With DFT (PBEsol), we obtain for PdFe4 (Fmmm) a calculated electronic band gap of 0.00 eV.

With DFT (PBEsol), we obtain for ZnCd3Se2Te2 (Cm) (-3% [001] uniaxial strain, lateral dimensions fixed) a calculated electronic band gap of 0.49 eV.

Calculations on ordered Ga0.75Al0.25P (Cm) (-1% equibiaxial strain in (010)) with HSE06@PBE yield a calculated electronic band gap of 2.15 eV.

Calculations on B1 HfC (+1.5% equibiaxial strain in (110)) with AM05 yield a calculated electronic band gap of 0.00 eV.

Calculations on Al3Fe3S4O4 (R3m) with DFT (PBEsol) yield a calculated electronic band gap of 0.00 eV.

Calculations on Cd2OTe (P3m1) (pressure: 4 GPa) with DFT (PBE) yield a calculated electronic band gap of 0.00 eV.

With DFT (PBE), we obtain for ZnAuGe2 (Pmn21) a calculated electronic band gap of 0.00 eV.

With vdW-DF, we obtain for Hf2ZrVO8 (Cmmm) (-2.4% biaxial strain in the (001) plane) a calculated electronic band gap of 0.00 eV.

Calculations on FeS (Fm-3m) with HSEsol (remark: not the ground state) yield a calculated electronic band gap of 0.00 eV. In experiments on FeS (P-62c), the band gap is 0.1 eV (p-type).

Calculations on CdCaSi2O6 (C2/c) (constrained to the CaZnSi2O6 lattice) with PBEsol+D3(BJ) yield a calculated electronic band gap of 3.94 eV.

Calculations on GeSi2N4 (P21/m) (-0.8% equibiaxial strain in (001)) with GFN1-xTB (tight binding) yield a calculated electronic band gap of 3.76 eV.

Calculations on TiZrBa2O6 (P4/mmm) with DFT (PBEsol) yield a calculated electronic band gap of 1.77 eV. In the lab, TiZrBa2O6 (alloy, Pm-3m) shows a band gap of 3.3 eV (diffuse reflectance).

Calculations on AgO4I (I-42m) with HSE06+D3(BJ) yield a calculated electronic band gap of 1.65 eV. Experimentally, AgO4I (I41/a) has an optical gap of 1.69 eV (powder, direct, UV-vis diffuse reflectance).

Calculations on Na4AgCl5 (Immm) (-1.5% uniaxial strain along [010]) with HSE06@PBE yield a calculated electronic band gap of 4.12 eV.

Calculations on TaNb2VO8 (P2/m) (-1% equibiaxial strain in (100)) with PBE+U yield a calculated electronic band gap of 0.00 eV.

With HSE06@PBE, we obtain for Rb4P3Br3 (Cm) (constrained to the K4P3Br3 lattice) a calculated electronic band gap of 2.60 eV.

With GW (G0W0@PBE), we obtain for tetragonal TiPbO3 (uniaxial strain ε = -1.6% along [001]) (remark: doubtful: the step to a band edge, which was taken from another method's bands, may not hold here) a calculated electronic band gap of 3.77 eV.

Calculations on BaSrTiZrO6 (Pmmm) (on the lattice of BaSrHfZrO6) with r2SCAN meta-GGA yield a calculated electronic band gap of 2.53 eV.

With DFT (PBE), we obtain for Hf2SrBaO6 (P4/mmm) (+2.4% [110] uniaxial strain, lateral dimensions fixed) a calculated electronic band gap of 3.56 eV.

With GW (G0W0@PBE), we obtain for HgZnSSe (Pmm2) (+3% equibiaxial strain in (001)) a calculated electronic band gap of 0.66 eV.

With DFT (PBE), we obtain for ordered MgSe0.4Te0.6 (R-3m) (remark: doubtful: the cell isn't fully relaxed) a calculated electronic band gap of 0.23 eV.

Calculations on Y2ScAlO6 (P-6m2) with GW (G0W0@PBEsol) yield a calculated electronic band gap of 5.54 eV.

With r2SCAN meta-GGA, we obtain for Ga2B2N3P (Pmm2) (constrained to the Al2B2N3P lattice) a calculated electronic band gap of 1.52 eV.

Calculations on ordered GaSe0.5S0.5 (P-6m2) with DFT-LDA yield a calculated electronic band gap of 1.00 eV.